DFT results

We ran r2SCAN on the (11-20) facet of IrCo4Ni2 (R3m) (film 5.1 angstroms in thickness) and found that its mean distance to the nearest neighbour is 2.365 Å, its distance between the film's outermost nuclei is 3.941 Å and its shortest distance between two atoms is 2.323 Å.

When PbHfO3 (P21/m) is calculated with LAK, the theoretical smallest direct gap is 3.416 eV. In the lab, PbHfO3 (perovskite, Pbam) shows a band gap of 3.4 eV (optical measurement).

We ran PBEsol on rock salt InP and found that its theoretical band gap is 0.0 eV. When InP (zincblende, F-43m) is measured, the band gap is 1.34 eV (300 K, direct).

When a neutral Bi self-interstitial in Bi5S8 (F-43m) (26 atoms/cell) is calculated with r2SCAN, the largest shift of a host atom is 2.410 Å.

We ran LDA on RbAlF2Cl2 (P4/mmm) and found that its bulk modulus is 61 GPa.

When a Cl substitutional on S (next to 2 Cu and 2 Fe) in CuFe2S3 (Pnma) (1/12 substitution) is calculated with PBEsol (remark: doubtful), the net spin moment of the cell is 0.074 μB, the largest spin moment on one atom is 1.097 μB and the spin polarisation near the Fermi level is -1.14 %.

When the (100) surface of V2WSi2 (P4/mbm) (19.3 Å film) is calculated with r2SCAN, the mean distance to the nearest neighbour is 2.429 Å, the distance between the film's outermost nuclei is 18.03 Å and the shortest distance between two atoms is 2.363 Å.

When La3PS2 (C2/m) is calculated with r2SCAN, the formation energy is -2.3 eV per atom.

We ran PBEsol on a Cu substitutional on Ni in wolframite NiWO4 (1/4 substitution) and found that its lattice constant a is 4.542 Å, its lattice constant b is 5.625 Å, its lattice constant c is 4.913 Å, its mean distance from the doped site to its 6 nearest neighbours is 2.058 Å and its change in volume per atom is 0.331 %.

When a Br substitutional on I (5-fold site) in Li2MgI4 (Cmmm) (1/16 substitution) is calculated with HSE06, the lattice constant a is 8.482 Å, the lattice constant b is 12.00 Å, the lattice constant c is 4.185 Å, the mean distance from the doped site to its 5 nearest neighbours is 2.829 Å and the change in volume per atom is -1.388 %.

We ran HSE06 on the (010) facet of LaRuSi2 (P21/m) (film 10.2 angstroms in thickness) and found that its theoretical band gap is 0.0 eV.

When Cs3TeO3F3 (R3) is calculated with HSE06, the lattice constant a is 6.778 Å and the lattice constant c is 16.62 Å.